We ran vdW-DF-cx on KMnF2Cl2 (P4/mmm, no. 123) and found that its near-Fermi-level density of states (DOS, window half-width ≈ 0.2 eV) is 0.138 states/eV per atom, its spin polarization around the Fermi energy is 100 % and its largest on-site spin moment is 3.675 μB.
We ran HSEsol on α-NbPt3 and found that its near-Fermi-level density of states (DOS, window half-width ≈ 0.2 eV) is 0.395 states/eV per atom.
When Mg2HfZrN4 (P2/m, no. 10) is calculated with GLLB-SC (remark: doubtful), the me* is 0.42 mₑ.
When γ-Si3N4 (Fd-3m) (+3% biaxial strain in the (111) plane) is calculated with revTPSS, the computed electronic band gap is 2.61 eV. Experimentally, unstrained Si3N4 (cubic spinel, Fd-3m) has a band gap of 4.8 eV (powder, soft X-ray absorption and emission spectroscopy).
We ran PBEsol on GaAl3N4 (P-43m) and found that its cell volume per atom is 10.7 Å³ per atom.
We ran r2SCAN on Rb4MoS4 (P-43m, no. 215) and found that its harmonic mean of the directional hole effective masses is 2.356 mₑ and its largest on-site spin moment is 1.475 μB.
When Tl2GaAl2N5 (I-4m2, no. 119) is calculated with r2SCAN0, the computed electronic band gap is 1.53 eV.
When CaLaGaSi (Amm2, no. 38) is calculated with PBEsol, the bulk modulus B0 is 57 GPa.